Computed values

compound & symmetry & system & method & remark & result & experiment \\
\hline
Hf2P2Se & P-3m1, #164 & - & DFT (PBEsol) & doubtful: the gap is so narrow that the bands may be inverted & electron band mass 0.31 m0 & - \\
Ta5Nb3Pt4 & I4mm, #107 & - & DFT (PBEsol) & - & longitudinal sound velocity vl (polycrystalline) 4.501 km/s; transverse sound velocity vt of the polycrystalline aggregate 2.148 km/s; θD from the mean sound velocity 280.7 K & - \\
LaTiPd2 & P4/mmm, #123 & - & rev-vdW-DF2 & doubtful: it includes the strain energy of another functional's geometry & enthalpy of formation -0.6 eV atom⁻¹ & - \\
YZnPO & P4/nmm, #129 & - & DFT (PBEsol) & - & enthalpy of formation -1.9 eV atom⁻¹ & - \\
AuCu2Sn & I-4m2 & - & r2SCAN meta-GGA & - & bulk resistivity × MFP, c direction 11.20 10⁻¹⁶ Ω m² & - \\
Cs2Cu2SSe & Amm2, #38 & - & TASK & - & electron band mass 0.44 m0 & - \\
TeOF2 & Pca21, #29 & - & DD-RSH-CAM & - & calculated energy band gap 6.4 eV & - \\
In2S3 & Pbcn, #60 & - & MACE-MPA-0 (machine-learned potential) & - & lowest zone-center optical phonon frequency (negative if imaginary) 55.48 cm-1 & - \\
LaCuZn2Ge & Fmm2 & - & DFT (PBEsol) & - & cell length a 5.904 Å; length of lattice vector b 5.917 Å; c-axis lattice parameter 10.43 Å; density ρ 7.397 g cm⁻³; avg. NN distance rNN 2.565 Å; mean separation ⟨d⟩ between copper and its 5 closest neighbors 2.442 Å & - \\
CsAgSe & P4/nmm, #129 & - & r2SCANh & - & volume 31 Å³ per atom & - \\
InGa3AlP5 & Imm2, #44 & - & DFT (PBEsol) & - & volume 21 Å³ per atom & - \\
ZrTiTe4 & P2/m, #10 & - & r2SCAN+D3(BJ) & without LO-TO splitting & ω_max(Γ) 250 cm-1 & - \\
MoGaN2 & P3m1, #156 & - & PET-MAD-S 1.6 (machine-learned potential) & without LO-TO splitting & ω_max(Γ) 753 cm-1 & - \\
In5N3P2 & R-3m, #166 & - & DFT (PBEsol) & without LO-TO splitting & ω_max(Γ) 425 cm-1 & - \\
NiNbAl2 & P4/mmm, #123 & - & PET-OMat-S (machine-learned potential) & - & volume 15 Å³ per atom & - \\
SnS2 & Fd-3m, #227 & ε = -3.6% along [001], all other strain components zero & GLLB-SC & - & calculated energy band gap 2.2 eV & unstrained SnS2 (P-3m1): optical gap 2.29 eV (300 K, piezoreflectance) \\
Nb3Ir & Pm-3n & - & rMS-RPBEl & - & average DOS within approximately ±0.4 eV of the Fermi level 0.722 states/eV per atom & - \\
Ag2HgHfSTe3 & Cm & - & DFT (PBEsol) & - & volume 30 Å³ per atom & - \\
PbHgBe2Te4 & P3m1 & - & DFT (PBEsol) & without LO-TO splitting & ω_max(Γ) 448 cm-1 & - \\
Ni4In5Sn3 & P-43m, #215 & - & SCAN & - & volume 19 Å³ per atom & - \\
LaCu2Ga3 & P6/mmm, #191 & - & PET-OMat-S (machine-learned potential) & - & bulk modulus B 82 GPa & - \\
Pd2Tl3 & P-3m1 & -1.6% biaxial strain in the (10-10) plane & PET-OMat-S (machine-learned potential) & - & elastic strain energy 2.597 meV/atom; mean in-plane stress (negative in compression) -1.188 GPa & - \\
BaMgAl & I4/mmm, #139 & [110] axis strained uniaxially by -1% & HSEsol & - & volume 31 Å³ per atom & - \\
Lu2CrAuC & P4/mmm, #123 & at a pressure of 4 GPa & AM05 & - & average DOS within approximately ±0.2 eV of the Fermi level 0.494 states/eV per atom; near-EF spin polarization 14.13 % & - \\